## rhombohedral In4Al2P3Sb2As (space group R3), (10-10) biaxial strain, ε = -2.25%
PBEsol results
V/N: 26.1 Å³/atom

## trigonal V2Re7 (space group P-3m1), (0001) biaxial strain, ε = -0.8%
MS0 results
density of states within about 0.2 eV of the Fermi energy: 0.768 states/eV per atom

## orthorhombic TaPd3 (space group Pmmn)
HSE06 results
remark: without LO-TO splitting
highest phonon wavenumber at q = 0 (without LO–TO splitting): 230 cm⁻¹

## orthorhombic Zr2Ti2Ag (space group Cmmm)
r²SCAN results
Debye temperature from elastic wave velocities: 311.6 K

## rhombohedral Pb2CGe (space group R3m), -0.75% [0001] uniaxial strain
r²SCAN results
density of states within about 0.2 eV of the Fermi energy: 0.216 states/eV per atom
average electron speed at the Fermi level: 5.565 10⁵ m/s
ΔE vs. the undeformed cell: 0.452 meV/atom
σ (uniaxial, tension positive): -0.720 GPa

## UCuP2 (space group I4/mmm), +3% biaxial strain in the (001) plane
PBEsol results
density of states within about 0.2 eV of the Fermi energy: 1.464 states/eV per atom
spin polarisation near the Fermi level: 66.35 %
largest local spin magnetic moment μ_spin: 1.260 μB
ΔE vs. the undeformed cell: 13.98 meV/atom
average in-plane stress (σ_xx + σ_yy)/2 (tensile > 0): 4.567 GPa

## tetragonal Ba5Sb2OSe (space group P4/mmm)
PBEsol results
V/N: 36.3 Å³/atom

## tetragonal BaSnZrTiO6 (space group P4mm), (001) biaxial strain, ε = -2.25%
PBEsol results
m_e*: 0.79 mₑ

## monoclinic MnRuSi2 (space group P2_1)
r²SCAN results
V/N: 12.8 Å³/atom

## C10H12Br2CuN4O2 (space group P-1), at 2 GPa
rVV10 results
minimum optical phonon frequency ω_min at the Γ point (imaginary modes negative): 49.45 cm⁻¹

## orthorhombic Zr2Al3 (space group Cmcm)
r2SCAN+rVV10 results
density of states within about 0.2 eV of the Fermi energy: 0.346 states/eV per atom

## rhombohedral BaCaF2 (space group R-3m)
PBEsol results
V/N: 25.5 Å³/atom

## ε-Co3N, spin-polarized, FM
WC results
density of states within about 0.2 eV of the Fermi energy: 1.218 states/eV per atom
spin polarisation near the Fermi level: -44.11 %
largest local spin magnetic moment μ_spin: 0.877 μB

## Zr2TiRh3 (space group Immm), +3% uniaxial strain along [001]
PET-OMat-S (machine-learned potential) results
ΔE vs. the undeformed cell: 6.586 meV/atom
σ (uniaxial, tension positive): 4.048 GPa

## tetragonal CsCu2P (space group I4_1/amd)
HSE06 results
calculated E_g (direct): 2.099 eV

## monoclinic KHgTe (space group C2/m)
MACE-MPA-0 (machine-learned potential) results
minimum optical phonon frequency ω_min at the Γ point (imaginary modes negative): 33.38 cm⁻¹

## rhombohedral KYIn2Cl6 (space group R3), 70% unlike-species pairs, R3 ordering
PET-MAD-S 1.6 (machine-learned potential) results
remark: doubtful: it relaxed to a cell whose proportions differ from the given one's by over 8%
V/N: 33.2 Å³/atom

## orthorhombic Y4GeBiSe2 (space group Imma), (001) biaxial strain, ε = -1%
PET-MAD-S 1.6 (machine-learned potential) results
ΔE vs. the undeformed cell: 2.669 meV/atom
average in-plane stress (σ_xx + σ_yy)/2 (tensile > 0): -1.688 GPa

## orthorhombic Cu2HgGeS2Te2 (space group Fmm2)
HSE06 results
remark: doubtful
calculated band-gap energy: 0.48 eV

## Y2O (space group P-3m1), on the lattice of Sc2O
HSE06 results
calculated band-gap energy: 0.00 eV

## MoGa (space group I41/amd)
PBEsol+DMFT results
largest persistent d-electron local moment in the paramagnet: 0.155 μB
maximum short-time (τ = 0) d-shell moment: 1.790 μB
QP mass enhancement: 1.167

## tetragonal Co3Al (space group P4/mmm)
LDA results
remark: doubtful
average electron speed at the Fermi level: 1.770 10⁵ m/s

## A15 Nb3In, (001) biaxial strain, ε = +1%
MS0 results
V/N: 18.7 Å³/atom
experiment: unstrained Nb3In (Pm-3n): volume 18.64 Å³/atom (diffraction)

## B4BiAsSb2 (space group Amm2)
B3PW91 results
calculated E_g (direct): 1.626 eV
median optical transition energy E_med: 5.919 eV

## tetragonal Ba2ZrGeO6 (space group P4/mmm)
r²SCAN results
m_e*: 0.39 mₑ

## trigonal CoIrNiSi6 (space group P3m1)
r²SCAN results
V/N: 13.5 Å³/atom

## trigonal Ce2HfO6 (space group P-3m1)
B3LYP results
calculated band-gap energy: 3.40 eV

## rhombohedral As8Te3 (space group R-3m)
BEEF-vdW results
density of states within about 0.4 eV of the Fermi energy: 0.183 states/eV per atom

## triclinic SrVSbO6 (space group P1)
r²SCAN results
remark: doubtful: two programs disagree under PBEsol
Im(ñ) at 193 nm: 1.089

## rhombohedral In4AlAsSb4 (space group R3m)
PET-OMAD-S (machine-learned potential) results
bulk modulus B_0: 46 GPa

## triclinic C6H2B2F2Se4 (space group P-1)
LDA results
calculated band-gap energy: 2.75 eV

## monoclinic Y6Ag4AlGa (space group C2/m), (010) biaxial strain, ε = +2.4%
HSE06 results
density of states within about 0.4 eV of the Fermi energy: 0.605 states/eV per atom
ΔE vs. the undeformed cell: 9.190 meV/atom
average in-plane stress (σ_xx + σ_yy)/2 (tensile > 0): 2.479 GPa